Computed values

Compound; Space group; Case; Functional; Remark; Result; observed
N3 Nb1 Ta2; P-62c, No. 190; (10-10) face, 9.0 Å thick; PET-OMat-S (machine-learned potential); -; surface energy σ 2.7 J m⁻²; -
As1 Ga3 Sb2; Imm2, No. 44; (010) face, 19.0 Å thick; r2SCAN+D4; -; CBM depth below vacuum 4.2 eV; -
F4 Pt1; Fdd2, No. 43; (100) face, 13.9 Å thick; PBEsol; -; E_vac − E_VBM 8.6 eV; -
Cd1 Hg1 Te2; -; (11-20)-oriented slab, ~9 Å thick ({110} of the parent cubic lattice); LAK; -; E_vac − E_VBM 5.2 eV; -
B4 Mo1; Immm, No. 71; -; PET-OMAD-S (machine-learned potential); -; ΔEf -0.2 eV atom⁻¹; -
As1 In3 N1 Sb1; P3m1, No. 156; As-site Se, substituted fraction x = 1/4; r2SCAN; doubtful: it includes the strain energy of another functional's geometry; ΔE_sub -0.4 eV; -
NiB; Cmcm; (001) surface, 7.5 Å film; r2SCAN+rVV10; doubtful: it includes the strain energy of another functional's geometry; surface energy σ 3.0 J m⁻²; -
WMoN2; P3m1; O substituting for N (site 4 of 4), 1 in 16; PBE; -; "unit cell dimension a 5.740 Å; cell parameter along the c axis 5.753 Å; mean dopant–neighbour distance over the 6 closest atoms 2.289 Å; relative change in volume per atom 0.408 %"; -
Bi1 Sb1 Te3; C2/m, No. 12; neutral Te-on-Sb antisite defect, supercell of 30 atoms; PBE+D3(BJ); -; "mean outward relaxation of the nearest neighbours around the defect 0.026 Å; largest displacement of a host atom 0.107 Å"; -
Bi2 O2 Se1; I4/mmm, No. 139; -; LDA; -; ΔEf -1.2 eV atom⁻¹; formation enthalpy -437.7 kJ/mol (298 K, temperature dependence of measured decomposition pressure)
InScNBi; P3m1; (11-20) surface, 5.3 Å film; PBE; doubtful: the cells may differ in a second way, such as a distortion that only some of them made, so their differences needn't come from the stated change; electronic density of states near the Fermi level (within about 0.2 eV) 0.287 states/eV per atom; -
C2 Hf1 Ti1; P4/mmm, No. 123; -; MACE-MPA-0 (machine-learned potential); without LO-TO splitting; highest-frequency Γ mode without LO–TO splitting 609 cm^-1; -
As2 Cd5 P2 Zn1; Cmmm, No. 65; -; PBE; -; electronic density of states near the Fermi level (within about 0.4 eV) 0.079 states/eV per atom; -
Cl1 Cs2 F5 Pt1; I4mm, No. 107; -; PET-MAD-S 1.6 (machine-learned potential); -; ΔEf -2.3 eV atom⁻¹; -
C2 Ta1 Ti1; P4/mmm, No. 123; (110) face, 8.8 Å thick; PBEsol; -; surface energy σ 1.7 J m⁻²; -
Hf1 Zr1; P-6m2, No. 187; (11-20) face, 9.5 Å thick; PBE; doubtful: it includes the strain energy of another functional's geometry; surface energy σ 1.7 J m⁻²; -
In3P2Sb; I-4m2; (100) surface, 6.5 Å film; LDA; -; CBM depth below vacuum 4.9 eV; -
Hf1 O4 Zr1; Pmmn, No. 59; -; PBEsol; -; calculated direct band gap 4.204 eV; -
Pd; Fm-3m, No. 225; (111) face, 13.4 Å thick; PW91; -; electronic density of states near the Fermi level (within about 0.2 eV) 2.071 states/eV per atom; -
As5 Ga2 In3; Cm, No. 8; neutral As vacancy (site 4 of 5), relative to the pure elements, supercell of 40 atoms; PBEsol+D3(BJ); doubtful: it includes the strain energy of another functional's geometry; E_form 2.7 eV; -
rock-salt LiCl; Fm-3m, No. 225; Li-site Mg, substituted fraction x = 1/27; LDA; doubtful: it includes the strain energy of another functional's geometry; ΔE_sub 3.2 eV; -
Ag1 Rh1; P4/mmm, No. 123; -; LAK; doubtful; volume per atom 17 Å³/atom; -
Cd1 Mg3 Se2 Te2; Cmm2, No. 35; -; PBE; -; "orientationally averaged effective hole mass (harmonic average) 0.380 m_0; GH 14.15 GPa; Hill Young's modulus EH 37.88 GPa; frequency of the highest optical mode at Γ in the computed cell 274.8 cm^-1; Poisson's ratio νH in the Hill approximation 0.339; polycrystalline longitudinal sound velocity 3.809 km/s"; -
C2 Nb1 Ta1; P4/mmm, No. 123; -; PBEsol; -; ΔEf -0.7 eV atom⁻¹; -